DFT results

formula	space group	system	method	remark	result	measured
Mg2STe	I-42d	at 3 GPa	r²SCAN0	-	computed minimum direct band gap 4.461 eV	-
VClBr3	Pmn21	at 2 GPa	r²SCAN+D3(BJ)	-	magnetization M 0.20 μB/atom	-
LaBr2	R3m	+2.4% biaxial strain in the (0001) plane, other dimensions held	HSE06+D3(BJ)	doubtful: the average over energy may be far from the value at the Fermi level itself, and can even change the other way	electronic density of states near the Fermi level (within about 0.2 eV) 1.273 states/eV per atom	-
BaSrSn2Se4	P2/m	-	r²SCAN	-	unit-cell parameter a 7.687 Å; lattice parameter b 4.434 Å; unit cell dimension c 7.687 Å; calculated density 5.230 g/cm^3; average nearest-neighbor distance ⟨d_NN⟩ 3.095 Å; conventional-cell β 109.4 deg	-
BaPt2Cu2	I4/mmm	-	SevenNet-0 (machine-learned potential)	-	mean atomic volume 20.4 Å3/atom	-
HfTiN2O	I4mm	-0.8% biaxial strain in the (110) plane	BLYP+U	-	total energy per atom referenced to zero strain 2.269 meV/atom; mean biaxial stress (tension positive) -2.795 GPa	-
2H-TaS2	-	+3% biaxial strain in the (0001) plane	r²SCAN+D3(BJ)	-	mean atomic volume 20.2 Å3/atom	unstrained TaS2 (P63/mmc): volume = 19.18 Å³/atom (diffraction)
Mg2CdZn3S6	P3m1	-	GGA-PBEsol	-	ΔE_f -0.85 eV atom⁻¹	-
Hg3Se2Te	P3m1	-	GGA-PBEsol	-	lowest optical-branch frequency at the BZ center (negative for an imaginary mode) 18.78 cm⁻¹	-
Ti4PtCu	Cmmm	-	optB86b-vdW	-	electronic density of states near the Fermi level (within about 0.4 eV) 0.859 states/eV per atom	-
Tl2SBr3Cl3	Fmm2	-	HSE	-	mean atomic volume 29.6 Å3/atom	-
TiIrRuGe	I-4m2	on the lattice of TiIrCoGe	AM05	-	electronic density of states near the Fermi level (within about 0.2 eV) 0.417 states/eV per atom; average band velocity magnitude at E_F 5.746 10⁵ m/s	-